According to the RPA on formation and cohesion (on r2SCAN's orbitals), O3-NaScO2 [No. 166] has a cohesive energy by the RPA of 5.62 eV per atom and a formation energy by the RPA of -3.152 eV per atom. At the the RPA on formation and cohesion (on r2SCAN's orbitals) level, BaS3 [P-421m] shows a cohesive energy by the RPA of 3.81 eV per atom and a formation energy by the RPA of -1.31 eV per atom. At the the RPA on formation and cohesion (on r2SCAN's orbitals) level, HfNi5 intermetallic [No. 216] shows a cohesive energy by the RPA of 4.90 eV per atom and a formation energy by the RPA of -0.292 eV per atom. According to the RPA on formation and cohesion (on r2SCAN's orbitals), wolframite-type ScTaO4 has a cohesive energy by the RPA of 7.09 eV per atom and a formation energy by the RPA of -3.45 eV per atom. According to the RPA on formation and cohesion (on r2SCAN's orbitals), Ca2Ru3B5 [C2] has a cohesive energy by the RPA of 5.43 eV per atom and a formation energy by the RPA of -0.35 eV per atom. Measurements on PdO (P42/mmc) find a cohesive energy of 741 kJ/mol (heats of formation) and a formation enthalpy of -116 kJ/mol, or -0.599 eV/atom (298 K, Kubaschewski thermochemical tables). At the the RPA on formation and cohesion (on r2SCAN's orbitals) level, palladinite (PdO) shows a cohesive energy by the RPA of 3.58 eV per atom and a formation energy by the RPA of -0.56 eV per atom. According to the RPA on formation and cohesion (on r2SCAN's orbitals), Mg2Pt3Sn2 intermetallic [No. 115] has a cohesive energy by the RPA of 4.39 eV per atom. At the the RPA on formation and cohesion (on r2SCAN's orbitals) level, pyrochlore Mn2In2O7 shows a cohesive energy by the RPA of 4.32 eV per atom. According to the RPA on formation and cohesion (on r2SCAN's orbitals), lithium strontium gallium nitride (LiSrGaN2) [No. 12] has a cohesive energy by the RPA of 3.77 eV per atom and a formation energy by the RPA of -0.73 eV per atom. According to the RPA on formation and cohesion (on r2SCAN's orbitals), bismuth scandium oxide (BiSc2O2) [No. 139] has a cohesive energy by the RPA of 5.80 eV per atom and a formation energy by the RPA of -2.74 eV per atom. In experiments on Mg2SiO4 (Pnma), the formation enthalpy is -508.2 kcal/mol (olivine, 298 K). At the the RPA on formation and cohesion (on r2SCAN's orbitals) level, alpha-Mg2SiO4 shows a cohesive energy by the RPA of 5.59 eV per atom and a formation energy by the RPA of -3.15 eV per atom. According to the RPA on formation and cohesion (on r2SCAN's orbitals), zirconium telluride (Zr3Te4) [No. 65] has a cohesive energy by the RPA of 4.73 eV per atom. According to the RPA on formation and cohesion (on r2SCAN's orbitals), Ti6CN2 [No. 12] has a cohesive energy by the RPA of 6.00 eV per atom. According to the RPA on formation and cohesion (on r2SCAN's orbitals), HfB2O5 [P21/c] has a cohesive energy by the RPA of 6.78 eV per atom and a formation energy by the RPA of -3.06 eV per atom. At the the RPA on formation and cohesion (on r2SCAN's orbitals) level, SrZr(BO3)2 [No. 148] shows a cohesive energy by the RPA of 6.51 eV per atom. At the the RPA on formation and cohesion (on r2SCAN's orbitals) level, ordered ZrSe1.5S1.5 [No. 6] shows a cohesive energy by the RPA of 4.67 eV per atom. At the the RPA on formation and cohesion (on r2SCAN's orbitals) level, titanium sulfide (Ti3S) [No. 63] shows a cohesive energy by the RPA of 4.98 eV per atom. At the the RPA on formation and cohesion (on r2SCAN's orbitals) level, NaSrYH6 [P3] shows a cohesive energy by the RPA of 2.90 eV per atom and a formation energy by the RPA of -0.59 eV per atom. At the the RPA on formation and cohesion (on r2SCAN's orbitals) level, C15 HfZn2 [No. 227] shows a cohesive energy by the RPA of 3.02 eV per atom and a formation energy by the RPA of -0.17 eV per atom. At the the RPA on formation and cohesion (on r2SCAN's orbitals) level, BaBS3 [No. 1] shows a cohesive energy by the RPA of 4.41 eV per atom and a formation energy by the RPA of -1.29 eV per atom. According to the RPA on formation and cohesion (on r2SCAN's orbitals), pyrochlore Y2Pt2O7 has a cohesive energy by the RPA of 5.57 eV per atom and a formation energy by the RPA of -2.22 eV per atom. According to the RPA on formation and cohesion (on r2SCAN's orbitals), LiScO2 [R-3m] has a cohesive energy by the RPA of 5.80 eV per atom and a formation energy by the RPA of -3.233 eV per atom. At the the RPA on formation and cohesion (on r2SCAN's orbitals) level, Pt2Bi3 [P63/mmc] shows a cohesive energy by the RPA of 3.96 eV per atom and a formation energy by the RPA of -0.22 eV per atom. In the lab, Tl2O3 (Ia-3) shows a cohesive energy of 3.12 eV per atom (heats of formation) and a formation enthalpy of -97.5 kcal/mol (298 K). At the the RPA on formation and cohesion (on r2SCAN's orbitals) level, Tl2O3 [R-3c] shows a cohesive energy by the RPA of 3.14 eV per atom and a formation energy by the RPA of -0.78 eV per atom.